{"compound": "HLi3O4Te", "space_group": "P2_1/m, #11", "system": "neutral Te vacancy (VTe), 36-atom cell", "method": "rVV10", "theoretical highest occupied to lowest unoccupied eigenvalue gap [eV]": 0.845}
{"compound": "CuTa2O6", "space_group": "Imm2", "method": "HSE06", "theoretical highest occupied to lowest unoccupied eigenvalue gap [eV]": 3.182, "maximum site-projected spin moment [μ_B]": 0.754}
{"compound": "FeRuTe4", "space_group": "P2/m, #10", "method": "GGA-PBEsol", "theoretical highest occupied to lowest unoccupied eigenvalue gap [eV]": 0.026}
{"compound": "Al3AsNP", "space_group": "P1, #1", "system": "C atom occupying a P lattice site (CP) (site 2 of 2), 1 in 8", "method": "r2SCAN+SOC", "theoretical highest occupied to lowest unoccupied eigenvalue gap [eV]": 0.000}
{"compound": "spinel titanium(IV) sulfide", "method": "WC", "theoretical highest occupied to lowest unoccupied eigenvalue gap [eV]": 0.000}
{"compound": "V5S8", "space_group": "C2/m", "measured": "ordered moment = 1.5 μB (for V, neutron diffraction)", "method": "HSE06", "remark": "doubtful: the moment doesn't fit the electron count, so bands are partly filled on this k-mesh", "theoretical highest occupied to lowest unoccupied eigenvalue gap [eV]": 0.000, "maximum site-projected spin moment [μ_B]": 1.749}
{"compound": "Bi2AsS2", "space_group": "C2/m", "system": "Sb substituting for Bi (3-fold site), 8.33% Sb", "method": "GGA-PBEsol", "theoretical highest occupied to lowest unoccupied eigenvalue gap [eV]": 0.090}
{"compound": "MgO", "space_group": "Ibam", "system": "As substituting for O (site 2 of 3), 1 in 24", "method": "HSE06", "theoretical highest occupied to lowest unoccupied eigenvalue gap [eV]": 1.545, "net spin magnetisation per cell [μ_B]": 1, "maximum site-projected spin moment [μ_B]": 0.387}
{"compound": "In3Ga2As2Sb3", "space_group": "R3m", "system": "Te substituting for As (next to 4 In), 1 in 8", "method": "HSE06", "theoretical highest occupied to lowest unoccupied eigenvalue gap [eV]": 0.000}
{"compound": "F6MnSr", "space_group": "R-3m, #166", "system": "O atom occupying a F lattice site (OF), 1 in 24", "method": "GGA-PBEsol", "theoretical highest occupied to lowest unoccupied eigenvalue gap [eV]": 0.295}
{"compound": "CdMg2O3", "space_group": "Cc, #9", "system": "neutral Mg vacancy (VMg) (site 2 of 2), 36-atom cell", "method": "DD-r2SCANH", "theoretical highest occupied to lowest unoccupied eigenvalue gap [eV]": 1.665, "net spin magnetisation per cell [μ_B]": 2, "maximum site-projected spin moment [μ_B]": 0.816}
{"compound": "Mg3Nb6O11", "space_group": "P-3m1, #164", "system": "W atom occupying a Mg lattice site (WMg) (6-fold site), 1 in 6", "method": "HSE06", "theoretical highest occupied to lowest unoccupied eigenvalue gap [eV]": 0.181, "net spin magnetisation per cell [μ_B]": 2, "maximum site-projected spin moment [μ_B]": 1.153}